First-principles data

compound & symmetry & case & theory & remark & result & observed \\
\hline
AlBN$_2$ & P3m1, trigonal & (11$\bar{2}$0) surface, 4.3 Å film & DFT (r2SCAN) & - & computed band gap 2.1 eV & - \\
tungsten titanium oxide WTiO$_4$ & I$\bar{4}$m2, tetragonal & - & DFT (LDA) & - & lattice constant a 3.881 Å; lattice constant c 8.438 Å; density 7.728 g/cm³; mean distance to the nearest neighbour 1.941 Å; shortest distance between two atoms 1.941 Å & - \\
LaY7O8H8 & P4mm & - & DFT-PBE & - & computed band gap 2.1 eV & - \\
BaPtZnGa intermetallic & R3m, rhombohedral & (11$\bar{2}$0) surface, 4.4 Å film & DFT-PBEsol & - & density of states within about 0.2 eV of the Fermi level 0.727 states/eV per atom & - \\
GaN & - & (10-10) film, about 8 Å thick, with B for the outermost Ga & DFT-PBE & - & ionization potential 6.0 eV & - \\
PdAu intermetallic & R$\bar{3}$m, rhombohedral & neutral vacancy on the Pd sublattice, under +1% of biaxial strain in the (0001) plane ({111} on the underlying cubic axes), 32-atom cell, Au-rich & SevenNet-l3i5 (machine-learned potential) & - & defect formation energy 1.0 eV & - \\
AlGaNP & Pmc2$_1$, orthorhombic & - & HSE06@PBE & - & computed band gap 1.6 eV & - \\
NbSeTe & P$\bar{3}$m1, trigonal & - & r2SCAN+rVV10 & doubtful & density of states within about 0.4 eV of the Fermi level 0.722 states/eV per atom & - \\
BrMoTe$_4$ & P$\bar{1}$, triclinic & - & r2SCAN+rVV10 & - & computed band gap 1.0 eV & - \\
MnBi & P63/mmc & (11-20) surface, 8.6 Å film & DFT-PBE & - & net moment 1.8 μB per atom & - \\
tantalum palladium sulfide Ta$_2$PdS$_6$ & C2/m, monoclinic & two-dimensional crystal, 2 layers & DFT (LDA) & - & work function 5.8 eV & - \\
ZnN2O6 & Pa-3 & Au substituting for Zn, 1 in 4 & RPBE & doubtful: it includes the strain energy of another functional's geometry & substitution energy 4.1 eV & - \\
ordered CdS$_{0.5}$Se$_{0.5}$ & P4/mmm, tetragonal & (110) surface, 5.5 Å film & DFT (r2SCAN) & - & computed smallest direct gap 1.970 eV & - \\
ordered Mg$_{0.5}$Hg$_{0.5}$I$_2$ & P2$_1$/m, monoclinic & two-dimensional crystal, 2 layers & HSE06@PBE & - & electron affinity 4.0 eV & - \\
CsCdBr3 & P63/mmc & - & RPBE & - & computed smallest direct gap 3.128 eV & optical gap = 4.1 eV (experimental value quoted from earlier work) \\
ordered Sn$_{0.375}$Ge$_{0.625}$ & Pm, monoclinic & Sb at the Sn position (site 6 of 6), 16.7% Sb & DFT-PBEsol & - & density of states within about 0.4 eV of the Fermi level 0.261 states/eV per atom & - \\